Calculated properties

At the PBEsol level, tetragonal PdCuAsO (space group P4/nmm) shows a formation energy of -0.30 eV/atom.

According to r2SCAN, cubic Mg-Lu-Sc-In compound MgLuScIn (space group F-43m) (on the lattice of MgLaScIn) has an electron-phonon mass enhancement parameter λ of 0.234 and an electron mean free path λ (300 K) of 6.943 nm.

At the r2SCAN+D3(BJ) level, orthorhombic S (elemental sulfur) (space group Cmme) (at 8 GPa) shows a volume of 18.9 Å^3/atom. Measurements on S (Fddd) at ambient pressure find a volume of 25.52 Å³/atom (diffraction).

At the r2SCAN level, Gd3CsNa2S6 (space group C2/m) shows a softest optical mode frequency at q = 0 (negative if unstable) of 62.33 cm⁻¹.

According to HSE06, cubic W-Pt-Cu-Zn compound WPtCuZn (space group F-43m) has a formation energy of 0.13 eV/atom.

At the PBEsol level, cubic Li-La-Pt-Sn compound LiLaPtSn (space group F-43m) shows a harmonic mean of the directional hole effective masses of 0.262 m_e, a Voigt–Reuss–Hill shear modulus of 40.93 GPa, a VRH Young's modulus of 107.0 GPa, an elastic modulus C11 of 144.8 GPa and an elastic modulus C12 of 65.84 GPa.

According to GAM, RbAgS (space group P63/mmc) has an electron effective mass m* of 0.14 m_e.

At the LDA level, In5Ge (space group P2/m) shows an electronic DOS in a window of about ±0.4 eV centered on the Fermi energy of 0.433 states/eV per atom.

According to SevenNet-0 (machine-learned potential), trigonal B2Al4P5As (space group P3m1) has a Voigt–Reuss–Hill shear modulus of 34.19 GPa, a VRH Young's modulus of 91.12 GPa, an elastic modulus C11 of 131.2 GPa, an elastic modulus C12 of 65.47 GPa, an elastic modulus C13 of 60.40 GPa and an elastic modulus C33 of 188.2 GPa.

At the PBEsol level, tetragonal Mg-Rh-Cu compound Mg3Rh2Cu (space group P4/mmm) shows a formation energy of -0.31 eV/atom.

According to HSE06, cubic Hf4GeC3 (space group Pm-3m) (remark: doubtful: it includes the strain energy of another functional's geometry) has a formation energy of -0.58 eV/atom.

According to r2SCAN+SOC, monoclinic Pd-Pt-Sn compound Pd2PtSn4 (space group C2/m) has an electronic DOS in a window of about ±0.4 eV centered on the Fermi energy of 0.339 states/eV per atom.

At the BEEF-vdW level, tetragonal ZrTi2Si2 (zirconium titanium silicide) (space group P4/mbm) shows a volume of 16.3 Å^3/atom.

At the PBEsol level, tetragonal Hf-Ti-Nb-Pd compound HfTiNbPd (space group P4mm) (remark: doubtful) shows a c-axis Drude plasma frequency of 4.042 eV and a product of resistivity and electron mean free path along the c direction of 14.93 10⁻¹⁶ Ω m².

At the r2SCAN level, monoclinic ordered CsK1.5Na0.5H2F (space group C2) shows a softest optical mode frequency at q = 0 (negative if unstable) of -42.78 cm⁻¹, a ⟨ε_∞⟩ of 2.476 and a directionally averaged long-wavelength refractive index of 1.573.

At the HSE06 level, tetragonal HfNi2P2 (hafnium nickel phosphide) (space group I4/mmm) shows a formation energy of -0.87 eV/atom.

At the r2SCAN+rVV10 level, rhombohedral Pb3CdSnS5 (lead cadmium tin sulfide) (space group R3m) shows a formation energy of -0.69 eV/atom.

According to M05-2X, 1T-platinum disulphide (+1.12% shear strain between [1-100] and [0001]) has a calculated bandgap of 3.18 eV. Measurements on unstrained PtS2 (P-3m1) find a band gap of 0.95 eV.

According to rVV10, triclinic ZrSn3Te5Se3 (space group P1) has a volume of 31.4 Å^3/atom.

According to r2SCAN, orthorhombic CaNbO3 (calcium niobium oxide) (space group Imma) has a ρ of 4.870 g/cc, an average distance from each atom to its closest neighbor of 2.096 Å, a lattice constant a of 5.619 Å, a unit cell dimension b of 7.840 Å, a lattice parameter c of 5.604 Å and an average Ca-site bond length (12 nearest neighbors) of 2.814 Å.

According to SevenNet-l3i5 (machine-learned potential), trigonal CrCdGaF6 (chromium cadmium gallium fluoride) (space group P312) has a volume of 16.2 Å^3/atom.

At the HSE06 level, hexagonal ordered Hg0.5Zn0.5S0.5Se0.5 (space group P6_3mc) shows a volume of 24.5 Å^3/atom.

At the HISS level, orthorhombic Sr2Mg3O5 (strontium magnesium oxide) (space group Immm) (+1.6% uniaxial strain along [001]) shows a volume of 12.8 Å^3/atom.

According to HSE06, TiNbC (space group R-3m) has a calculated bandgap of 0.00 eV.

According to r2SCAN, A-type lanthanum(III) oxide (+2.4% biaxial strain in the (10-10) plane) (remark: without LO-TO splitting) has a highest phonon wavenumber at q = 0 (without LO–TO splitting) of 437 cm⁻¹. Measurements on unstrained La2O3 (P-3m1) find a highest zone-centre phonon of 408 cm⁻¹ (single crystal, Raman spectroscopy).

According to EAM (force field), TiW2Co (space group Imm2) has a volume of 15.4 Å^3/atom.

At the PBEsol0 level, orthorhombic YInO3 (yttrium indate) (space group Pna2_1) shows a calculated bandgap of 4.86 eV. As measured, YInO3 (P63cm) has a band gap of 3.8 eV (powder, diffuse reflectance edge).

According to PBEsol, orthorhombic CuScO2 (copper scandium oxide) (space group Pna2_1) has a volume of 11.3 Å^3/atom. In experiments on CuScO2 (P63/mmc), the volume is 12.79 Å³/atom (300 K, diffraction).

According to HSE06, Ni6Zn2C (space group Fm-3m) has a ν (Hill average) of 0.308, a polycrystalline longitudinal elastic wave velocity v_l of 5.942 km/s, a transverse sound velocity v_t of the polycrystalline aggregate of 3.128 km/s and a Θ_D (elastic) of 474.9 K.

At the r2SCAN level, tetragonal Ba2RuRhGe2 (barium ruthenium rhodium germanide) (space group P-4m2) (remark: doubtful: it relaxed to a cell whose proportions differ from the given one's by over 8%) shows a volume of 29.3 Å^3/atom.

At the HSE06 level, tetragonal La-Ti-Pd-Zn compound LaTiPd2Zn (space group I-4m2) (remark: without LO-TO splitting) shows a highest phonon wavenumber at q = 0 (without LO–TO splitting) of 209 cm⁻¹.

According to r2SCAN, monoclinic K2CaCd2Te4 (potassium calcium cadmium telluride) (space group C2/m) has a ρ of 4.476 g/cc, an average distance from each atom to its closest neighbor of 3.033 Å, a lattice constant a of 17.18 Å, a unit cell dimension b of 4.562 Å, a lattice parameter c of 8.585 Å and a ∠(a, c) of the conventional cell of 109.8 degrees.